optB86b-vdW predicts that LaHBr₂ in P6₃/mmc has an average volume per atom of 25 Å^3/atom.

HSE predicts that AgAuO₂ in P2₁/c has an average volume per atom of 15 Å^3/atom.

r2SCAN+rVV10 gives H₅P₃O₁₀ in P1 (spin-paired calculation) an average volume per atom of 10 Å^3/atom.

GGA-PBE gives LiLa₂Co₆ in I4₁/amd an average volume per atom of 15 Å^3/atom.

rev-vdW-DF2 gives Hg₄TeI₂ in Fmm2 an average volume per atom of 35 Å^3/atom.

r2SCAN+rVV10 gives GdBO₃ in Pnma an average volume per atom of 11 Å^3/atom. In experiments on GdBO3 (P63/mmc), the volume is 12.60 Å³/atom (diffraction).

r2SCAN+rVV10 gives Rb2NaGdCl6 in I4/m an average volume per atom of 29 Å^3/atom.

GGA-PBEsol predicts that LiLuOF₂ in P2₁/c has an average volume per atom of 12 Å^3/atom.

r²SCAN predicts that TaFe₂Ir in F4̄3m has an average volume per atom of 14 Å^3/atom.

r2SCAN+rVV10 predicts that Tb2O2S in P-3m1 has an average volume per atom of 17 Å^3/atom.

r²SCAN gives Li₂Th₃Sb₂O₄ in I4/mmm an average volume per atom of 19 Å^3/atom.

r2SCAN+rVV10 predicts that Cs₃LaV₂O₈ in P3̄m1 has an average volume per atom of 20 Å^3/atom.

r²SCAN predicts that FeRh₅ in P3̄m1 has an average volume per atom of 14 Å^3/atom.

r²SCAN gives Li₃Ga₃(BO₃)₄ in I4̄3d an average volume per atom of 13 Å^3/atom.

r2SCAN+rVV10 predicts that alpha-KNO₃ in Pnma has an average volume per atom of 15 Å^3/atom. When KNO3 (Pnma) is measured, the volume is 15.96 Å³/atom (298 K, diffraction).

r²SCAN gives NaTl₂IrF₆ in Fm3̄m an average volume per atom of 15 Å^3/atom.

r2SCAN+U predicts that FeSiO₂(OH)₂ in Pm has an average volume per atom of 8 Å^3/atom.

r2SCAN+rVV10 predicts that Ni2ZrTe3 in P21/m has an average volume per atom of 24 Å^3/atom.

r²SCAN predicts that Na₂Ba₂Pt₁₂Ga₃ in C2/m has an average volume per atom of 18 Å^3/atom.

r2SCAN+rVV10 gives Ga₂SnS₄ in P3m1 an average volume per atom of 22 Å^3/atom.

r²SCAN predicts that Sm2O3 in R-3 has an average volume per atom of 17 Å^3/atom. Experiment gives Sm2O3 (C2/m) a volume of 14.97 Å³/atom (diffraction).

r²SCAN predicts that Th(SeO₃)(SeO₄) in P2₁/c (spin-paired calculation) has an average volume per atom of 15 Å^3/atom.

GGA-PBE predicts that W₂BeB in Amm2 has an average volume per atom of 11 Å^3/atom.

r²SCAN gives Pt₃Pb₂S₂ in R3̄m an average volume per atom of 22 Å^3/atom.